Computed values

Formula	Space group	Theory	Remark	Atomic volume [Å³/atom]	measured
wittichenite (BiCu₃S₃)	-	r2SCAN-L	-	19	volume = 19.26 Å³/atom (diffraction)
trinickel boride (Ni₃B)	#62	r2SCAN-L	-	9	volume = 9.48 Å³/atom (293 K, diffraction)
manganese selenophosphate (MnPSe₃)	#148	RPBE	it relaxed far from the starting structure	32	-
MgCu2	Fd-3m	GGA-PBE	-	15	volume = 14.42 Å³/atom (diffraction)
C15 GdPt₂	-	r2SCAN+D4	-	19	volume = 18.54 Å³/atom (diffraction)
thorium oxide selenide (ThOSe)	#129	vdW-DF3-opt2	-	19	volume = 18.88 Å³/atom (100 K, diffraction)
rhombohedral TiF3	R-3c	LDA	-	14	volume = 14.53 Å³/atom (diffraction)
LiBH4	Pnma	GGA-PBE	-	9	-
D024 TiPd3	P63/mmc	GGA-PBEsol	-	14	TiPd3 (Pm-3m): volume = 13.94 Å³/atom (diffraction)
B1 muriate of potash	-	optB88-vdW	-	30	volume = 30.94 Å³/atom (diffraction)
cubic ZrO2	Fm-3m	r2SCAN+rVV10	-	11	volume = 10.99 Å³/atom (diffraction)
Zr₅Sn₃	#193	rev-vdW-DF2	-	22	-
A15 Zr3Au	Pm-3n	r2SCAN-L	-	21	volume = 20.64 Å³/atom (diffraction)
Ruddlesden-Popper distrontium titanate	-	GGA-PBEsol	-	13	volume = 13.58 Å³/atom (diffraction)
LiCa₃OsO₆	#167	r2SCANh	-	12	volume = 12.17 Å³/atom (290 K, diffraction)
tungsten(IV) telluride (WTe₂)	#31	GGA-PBE	-	30	-